## rhombohedral AsO56Si8V15 in #146
HSE results
computed E_g: 3.91 eV

## cubic AlNY3 in #221, Si_i
r²SCAN results
partial atomic volume of a single added Si atom: 19.3 Å³
Δμ_tot of the cell upon incorporation of a single Si atom: 0.00 Bohr magnetons

## Mg2SeS in I-42d
r²SCAN+rVV10 results
compression modulus: 56 GPa

## SrTa2O6 in Pnma
HSE results
mean atomic volume: 13.2 Å^3/atom
measured: volume 13.12 Å³/atom (diffraction)

## Ta3MnFe8 in R3m
r²SCAN results
max. atomic moment: 3.63 Bohr magnetons
J_s: 1.45 T
absolute spin polarisation at the Fermi level: 12 %
energetic preference for ferromagnetism over the lowest-lying alternative ordering: 32 meV per magnetic atom

## Ag2TiSe3 in C2/m
r²SCAN results
net spin moment: 0.00 μ_B/atom

## orthorhombic Ag2S2SeSn in #36, V_Ag^{0}, Ag-rich conditions
r²SCAN+rVV10 results
energy of formation: 0.80 eV

## rhombohedral Hf3Li4S8 in #166
r²SCAN+rVV10 results
compression modulus: 52 GPa

## Hf4InN2 in Cmcm, (110) surface
r²SCAN results
vacuum work function: 3.55 eV

## Co2In2GeO8 in C2/m
r²SCAN results
net spin moment: 0.00 μ_B/atom

## monoclinic O4SbSc in #14
HSE results
computed direct band gap: 4.64 eV
computed fundamental gap including spin–orbit effects: 4.64 eV
crystal density: 5.54 g/cc
signed distance to the hull of all other phases (positive above): -90 meV/atom

## hexagonal molybdenum dinitride (MoN2) in #187, Mg_i
r²SCAN results
remark: may include the filling of a band
interstitial magnesium binding energy: -5.11 eV
insertion voltage V_ins (one Mg atom added): -2.55 V

## tetragonal GeLaRh in #109, non-spin-polarized
r²SCAN results
mean atomic volume: 22.6 Å^3/atom

## sodalite-type Al6O12SeSr4
r²SCAN+U, at the ground state's structure results
estimated E_C − E_5d(Ce³⁺): 0.14 eV

## ThNb2O7 in C2/m, (20-1) surface
r²SCAN results
specific surface energy: 0.78 J/m2

## tetragonal potassium tetracyanothallate(III) (KTl(CN)4) in #88
r²SCAN results
enthalpy of formation: 0.34 eV atom⁻¹

## rhombohedral F6NiTl in #148
r²SCAN+rVV10 results
crystal density: 6.17 g/cc
signed distance to the hull of all other phases (positive above): 68 meV/atom
atomisation energy per atom: 3.53 eV atom⁻¹

## orthorhombic GaHf4N2(130) in #63
RPBE results
adsorption energy of atomic hydrogen at the GGA-RPBE level: -1.15 eV
RPBE adsorption energy of OH: -1.937 eV
difference in adsorption energy (H minus OH) calculated with the RPBE functional: 0.79 eV

## tetragonal GaN4Ti8 in #87, Al_i
r²SCAN results
insertion voltage V_ins (one Al atom added): -0.64 V
partial atomic volume of a single added Al atom: 16.1 Å³
Δμ_tot of the cell upon incorporation of a single Al atom: 0.00 Bohr magnetons

## trigonal Cu2ScTe4Y in #156
HSE results
computed E_g: 0.95 eV

## rhombohedral CSeY2 in #166
HSE results
computed direct band gap: 0.82 eV
computed fundamental gap including spin–orbit effects: 0.26 eV

## tetragonal In5Mg2Rh in #123
r²SCAN results
enthalpy of formation: -0.17 eV atom⁻¹

## tetragonal NiRu2U(112) in #123
PET-MAD, on structures that it relaxed and DFT didn't results
remark: on (112), next to Ru
H2 dissociation barrier from the adsorbed state, with energies and relaxed structures from a machine-learned interatomic potential: 0.03 eV
E_TS for H2 dissociation (relaxed and evaluated with an ML potential): -0.61 eV

## trigonal thallium pyrovanadate (Tl4V2O7) in #164
r²SCAN+rVV10 results
G-modulus: 17 GPa
Young's modulus E: 46 GPa

## monoclinic AlCu3Ti in #11
r²SCAN results
net spin moment: 0.19 μ_B/atom

## tetragonal copper cadmium germanium selenide
r²SCAN+rVV10 results
elongation of the Wulff polyhedron: 1
particle flatness (Wulff model): 1.35
weighted surface energy of the Wulff shape: 0.57 J/m2
E_f of a 5 nm nanoparticle: -0.296 eV atom⁻¹
sphericity of the equilibrium crystal shape: 0.94
relative area of the {001} form in the equilibrium morphology: 19.4 %

## CaB4O7 in Pmn21, (010) surface
the study of adsorption in HSE06 (starting from r²SCAN's structures) results
E_ads(H2O) − E_ads(NH3) (HSE06): -0.06 eV

## orthorhombic B4Mn2W in #71, pair: Mn W
PET-OMATPES, in a cluster expansion on structures that the potential relaxed and DFT didn't results
critical temperature for disordering predicted by a machine-learned interatomic potential's cluster expansion: 1930 K
antisite concentration at 1000 K from a cluster expansion fitted to a machine-learned potential: 4.9 %
energy of ordering from the cluster expansion of a machine-learned force field: 48 meV/atom

## Ti2NbSi in Cmcm, (010) surface
r²SCAN results
specific surface energy: 2.24 J/m2

## trigonal Mg5NbRh6 in #164
r²SCAN results
crystal density: 7.69 g/cc
signed distance to the hull of all other phases (positive above): 18 meV/atom
atomisation energy per atom: 4.54 eV atom⁻¹
DOS at E_F: 0.43 per eV per atom

## rhombohedral La3O6Rh in #148
HSE results
computed E_g: 3.46 eV

## orthorhombic CuKO in #63
an optimally tuned hybrid with spin-orbit coupling results
computed E_g: 3.27 eV